- beta-Ge3N4 [P63/m]: r2SCAN+D3(BJ) mean electronic relative permittivity 4.806
- In2GaP3 [C2221]: DFT (LDA) mean electron mass 0.04 m_e
- YAgCoF6 [P321]: DFT-r2SCAN largest spin moment on one atom 2.780 μB
- InS [R3m]: DFT (LDA) lowest optical phonon at the zone centre (negative if imaginary) 46.99 cm⁻¹
- IrPdSi2 [Pmn21]: DFT-r2SCAN density of states within about 0.2 eV of the Fermi level 0.167 states/eV per atom
- Cs4Au6S5 [P31m], under 1 GPa: DFT-r2SCAN hole mass (harmonic mean over directions) 2.388 m_e
- ordered NaCl0.75Br0.25 [I4/mmm], +1.5% isotropic strain within the (100) plane: HSE06@PBE calculated smallest direct gap 5.823 eV
- TiHfGe2 [Cmmm], at 5 GPa: PET-OMAD-S (machine-learned potential) volume 16 Å³/atom
- YSc2N3 [P-3m1], -2% [0001] uniaxial strain: PET-OMat-S+D3(BJ) (machine-learned potential) lowest optical phonon at the zone centre (negative if imaginary) 159.3 cm⁻¹
- ordered Sn0.3125Ge0.6875 [Pmm2], +0.75% isotropic strain within the (010) plane: GFN1-xTB (tight binding) volume 27 Å³/atom
- WVS2Se2 [P3m1], (0001)-plane biaxial strain: +3%, cell clamped out of plane: DFT (LDA) calculated band gap 0.0 eV
- ordered ZnTe0.75S0.25 [Cm]: HSE06@PBE calculated band gap 1.5 eV
- GaAl3AsSb3 [Cm], +1% biaxial strain in the (100) plane: DFT-PBEsol lattice constant a 14.08 Å, lattice constant b 4.316 Å, lattice constant c 7.466 Å, density 4.397 g/cm³, mean distance to the nearest neighbour 2.578 Å, shortest distance from Al to its first shell of neighbours 2.475 Å
- rhombohedral NaNbO3 [R3c]: PET-OMat-S (machine-learned potential) volume 13 Å³/atom; vs experiment: volume 11.93 Å³/atom (84 K, diffraction)
- TiO2 [Fd-3m], -2.25% isotropic strain within the (110) plane: RPBE calculated smallest direct gap 3.235 eV; vs experiment: unstrained TiO2 (anatase, I41/amd): smallest direct gap 3.5 eV
- Ta2Nb2CN3 [I4/mmm], -1.5% biaxial strain in the (001) plane: DFT-PBEsol volume 10 Å³/atom